{"compound": "Zn2NiIr2OsTa2", "space_group": "C222, No. 21", "system": "at p = 10 GPa", "method": "MACE-MPA-0 (machine-learned potential)", "volume [Å³ per atom]": 14}
{"compound": "BiSnAg2Au", "space_group": "P3m1, No. 156", "method": "WC", "volume [Å³ per atom]": 24}
{"compound": "NaGeBiTe3", "space_group": "P3m1, No. 156", "system": "-1% [0001] uniaxial strain", "method": "PBEsol", "volume [Å³ per atom]": 30}
{"compound": "VMnBa2O6", "space_group": "Fm-3m, No. 225", "system": "at p = 10 GPa", "method": "PBEsol", "volume [Å³ per atom]": 11}
{"compound": "Al3Fe4Mn", "space_group": "P4/mmm, No. 123", "system": "+2% [001] uniaxial strain", "method": "LDA", "remark": "doubtful", "volume [Å³ per atom]": 11}
{"compound": "Nb6TaZr", "space_group": "Amm2, No. 38", "method": "HSEsol", "volume [Å³ per atom]": 18}
{"compound": "Ba3P2O8", "space_group": "R-3m, No. 166", "experimental value": "volume 14.64 Å³/atom (diffraction)", "method": "HSE06", "volume [Å³ per atom]": 15}
{"compound": "FeZn2InN", "space_group": "P4/mmm", "method": "AM05", "remark": "not the ground state", "volume [Å³ per atom]": 14}
{"compound": "Ga2Ba3O6", "space_group": "I4/mmm, No. 139", "system": "at p = 10 GPa", "method": "r2SCAN", "volume [Å³ per atom]": 14}
{"compound": "delafossite CuLaO2", "system": "+1.6% (10-10) biaxial strain", "experimental value": "unstrained CuLaO2 (R-3m): volume 18.10 Å³/atom (diffraction)", "method": "r2SCAN", "volume [Å³ per atom]": 18}
{"compound": "FeNbF6", "space_group": "Fm-3m", "system": "spins ferromagnetic", "experimental value": "FeNbF6 (R-3): volume 14.85 Å³/atom (diffraction)", "method": "LDA", "volume [Å³ per atom]": 16}
{"compound": "TiTa2Mo4", "space_group": "C2/m", "method": "PBEsol", "volume [Å³ per atom]": 16}
{"compound": "Cu2BeSiS4", "space_group": "I-4, No. 82", "method": "PET-OMAD-S (machine-learned potential)", "volume [Å³ per atom]": 16}
{"compound": "ordered Hg0.4Zn0.6S0.8Te0.2", "space_group": "R3m, No. 160", "method": "r2SCAN", "volume [Å³ per atom]": 24}
{"compound": "MnPb4", "space_group": "Fmmm", "system": "+2% biaxial strain in the (001) plane", "method": "PBEsol", "remark": "not the ground state", "volume [Å³ per atom]": 29}
{"compound": "cotunnite HfO2", "system": "-3% (001) biaxial strain", "experimental value": "unstrained HfO2 (P21/c): volume 11.53 Å³/atom (diffraction)", "method": "SevenNet-0 (machine-learned potential)", "volume [Å³ per atom]": 10}
{"compound": "VTl2SCl5", "space_group": "I4mm, No. 107", "system": "+2% (001) biaxial strain", "method": "PBEsol", "volume [Å³ per atom]": 24}
{"compound": "Sn3P2Se6", "space_group": "P-3, No. 147", "method": "r2SCAN", "volume [Å³ per atom]": 28}
{"compound": "Zn4CoPtScLa", "space_group": "Amm2, No. 38", "method": "PET-OMat-S (machine-learned potential)", "volume [Å³ per atom]": 18}
{"compound": "NiPdFe", "space_group": "I4mm, No. 107", "method": "PBEsol", "volume [Å³ per atom]": 12}
{"compound": "Al5Ni4Ti", "space_group": "P4/mmm, No. 123", "system": "+2% (001) biaxial strain", "method": "PBEsol", "volume [Å³ per atom]": 13}
{"compound": "WGaP", "space_group": "C2", "system": "+3% biaxial strain in the (001) plane", "method": "PBEsol", "remark": "doubtful: it relaxed to a cell whose proportions differ from the given one's by over 8%", "volume [Å³ per atom]": 14}
{"compound": "GdYP2", "space_group": "R-3m", "system": "+2.4% biaxial strain in the (0001) plane", "method": "PBEsol", "volume [Å³ per atom]": 23}
{"compound": "NbScO4", "space_group": "Cmmm, No. 65", "system": "-1.6% [100] uniaxial strain", "method": "LDA", "volume [Å³ per atom]": 11}